Computed values

According to HSE06, quartz-type gallium orthoarsenate has a calculated direct band gap of 5.45 eV.

According to HSE06, zinc-blende InAs (space group F-43m) has a calculated direct band gap of 0.43 eV. Experimentally, it has a band gap of 0.36 eV.

At the r2SCAN+rVV10 level, monoclinic Ba3 Ge2 Sb4 (space group P21/c) shows a calculated direct band gap of 0.78 eV.

At the HSE06+D3 level, trigonal ZrSe2 (zirconium(IV) selenide) (space group P-3m1) shows a calculated direct band gap of 1.56 eV, a calculated band gap including spin-orbit coupling of 0.42 eV, a calculated density of 5.81 g/cm³ and an energy relative to competing phases of -86 meV atom⁻¹. Measurements on ZrSe2 (P-3m1) find a smallest direct gap of 1.61 eV, an optical gap of 1.2 eV (C6 (CdI2 type), 298 K) and a density of 5.48 g/cm³ (hexagonal).